paraelectric TaLiO3
functional: DFT-LDA
volume per atom: 10.2 Å³/atom
measured: TaLiO3 (R3c): volume 10.56 Å³/atom (diffraction)

Ni2AsBr (P-4m2, No. 115), uniaxial strain ∥ [100]: +2.4%
functional: GGA-PBEsol
E(ε) − E(0): 2.369 meV/atom
uniaxial stress σ (positive in tension): 1.782 GPa